Calculated properties

ScNiAl (P4122); DFT (r2SCAN); modulus of rigidity 66 GPa; Young's modulus E 167 GPa
K2CaHfSe4 (P2/m); r²SCAN+rVV10; net spin moment 0.00 μB per atom
CrB-type SrSi (Cmcm); DFT-PBE; formation energy from the elements -0.47 eV/atom [measured: formation enthalpy -103.4 kJ/mol (powder, 298 K, Knudsen effusion mass spectrometry and weight loss)]
PrFe2P2 (I4/mmm); DFT (r2SCAN); formation energy from the elements -0.87 eV/atom
VCr₃N (P4/mmm); DFT (r2SCAN); incompressibility 159 GPa
orthorhombic CaHfO₃ (Pnma); DFT-PBE; calculated minimum direct band gap 4.46 eV
UON (F4̄3m); DFT-PBEsol; mass per unit volume 12.15 g/cm^3; electronic density of states at the Fermi level N(EF) 1.12 per eV per atom
KB₂PO₆ (Cc); hybrid DFT (HSE06); calculated bandgap energy 8.22 eV